First-principles data

compound & space group & functional & result & lab value \\
\hline
stishovite (silicon dioxide) & - & B3PW91 & theoretical energy band gap 7.88 eV & optical gap = 8.75 eV (single crystal, 290 K, optical absorption threshold) \\
Ga$_{5}$NP$_{4}$ & R3m & r²SCAN & softest optical mode frequency at q = 0 (negative if unstable) 60.14 cm-1 & - \\